Compound, Symmetry, Theory, Atomic volume [Å^3/atom], experimental value
Ba8HfTi7O24, #107, r²SCANh, 13.1, -
Mg2GeSiAs4, I-4, r²SCAN+rVV10, 23.8, -
Cu2Ga2TeSe3, #5, hybrid DFT (HSE06), 23.5, -
Zr6AlO, R-3, DFT (r2SCAN), 19.8, -
TiS, #187, r²SCAN+rVV10, 14.7, TiS (R-3m): volume = 14.86 Å³/atom (diffraction)
TmAgW2O8, #12, DFT (r2SCAN), 12.4, -
Y3Se2S, #71, r²SCAN+rVV10, 22.8, -
Li3Mn3Ti2O10, #2, r²SCAN+U, 10.4, -
D019 Mg0.25Cd0.75, #194, MS2, 20.5, volume = 21.22 Å³/atom (diffraction)
LaIr5, #191, optB86b-vdW, 17.8, volume = 17.68 Å³/atom (diffraction)
AlHf4N3, #194, DFT (PBEsol), 13.4, -
ZrOTe, #129, DFT (r2SCAN), 20.7, -